Computed values

## B2 ScAl (Pm-3m)
r2SCAN+rVV10 results
density of states within about 0.4 eV of the Fermi level: 0.458 states/eV per atom

## rhombohedral perovskite BiAlO3
PET-OMAD-S (machine-learned potential) results
bulk modulus: 137 GPa

## Al3GaAs2Sb2 (C2)
DFT-r2SCAN results
energy of formation: -0.40 eV per atom

## LaNiCuZn (R3m)
DFT-PBEsol results
remark: without LO-TO splitting
top optical phonon: 232 cm⁻¹

## Ru2GaGe (Fm-3m)
DFT-HSE06 results
energy of formation: -0.47 eV per atom

## BaInAs (P3m1), same cell size and shape as BaInSb
r2SCAN0 results
computed band gap: 1.71 eV

## Ti3N (P6322)
DFT-PBEsol results
density of states within about 0.2 eV of the Fermi level: 0.579 states/eV per atom
shear modulus (Hill average): 76.09 GPa
Young's modulus (Hill average): 198.6 GPa
elastic constant C11: 264.6 GPa
elastic constant C12: 134.7 GPa
elastic constant C13: 102.4 GPa

## Ti3Mo2Pt (P4/mmm)
HISS results
computed band gap: 0.00 eV

## Y2ScIn3Se6 (C2/m)
DFT-PBEsol results
remark: doubtful: it relaxed to a cell whose proportions differ from the given one's by over 8%
computed band gap: 0.21 eV

## YNi2SiP (I4mm)
DFT-PBEsol results
bulk modulus: 159 GPa

## Mg4TeO7 (R3)
DFT-HSE06 results
remark: doubtful: it includes the strain energy of another functional's geometry
energy of formation: -1.38 eV per atom

## CaSr2As2 (P-3m1)
DFT-PBEsol results
remark: without LO-TO splitting
top optical phonon: 170 cm⁻¹

## Hg4S3Se (R3m)
DFT-r2SCAN results
computed band gap: 0.00 eV

## HfAu5 (P-62m)
HISS results
density of states within about 0.2 eV of the Fermi level: 0.410 states/eV per atom
shear modulus (Hill average): 45.07 GPa
Young's modulus (Hill average): 123.5 GPa
elastic constant C11: 253.9 GPa
elastic constant C12: 141.7 GPa
elastic constant C13: 102.3 GPa

## Ga3PAs2 (P3m1)
MACE-MPA-0+D3(BJ) (machine-learned potential) results
volume: 22.0 Å³ per atom

## SnSi4C (Imm2), at 12 GPa
WC results
density of states within about 0.2 eV of the Fermi level: 0.218 states/eV per atom

## Ti4Pt (R-3m)
PET-MAD-S 1.6 (machine-learned potential) results
bulk modulus: 123 GPa

## BaBiO2Cl (I4mm)
B3PW91 results
computed band gap: 3.31 eV
experiment: BaBiO2Cl (Cmcm): band gap = 3.71 eV (powder, UV-vis diffuse reflectance)

## chalcopyrite MgSiAs2, (110) biaxial strain, ε = -2%
DFT (LDA) results
volume: 22.3 Å³ per atom

## Pd7Al (Fm-3m)
r2SCAN+D3(BJ)-ATM results
density of states within about 0.2 eV of the Fermi level: 1.256 states/eV per atom

## GaAl2N2P (P3m1)
SCAN results
density of states within about 0.2 eV of the Fermi level: 0.060 states/eV per atom

## MoN2 (P-6m2), (0001) biaxial strain, ε = +0.75%
M11 results
computed smallest direct gap: 5.751 eV

## hexagonal close-packed Li
DFT-r2SCAN results
density of states within about 0.4 eV of the Fermi level: 0.433 states/eV per atom

## Al2Si2O7 (C2/m)
DFT-r2SCAN results
density: 3.430 g/cm³
mean distance to the nearest neighbour: 1.664 Å
lattice constant a: 6.014 Å
lattice constant b: 7.962 Å
lattice constant c: 4.631 Å
β of the conventional cell: 104.1 °
experiment: Al2Si2O7 (metakaolinite): density = 2.6 g/cm³ (298 K)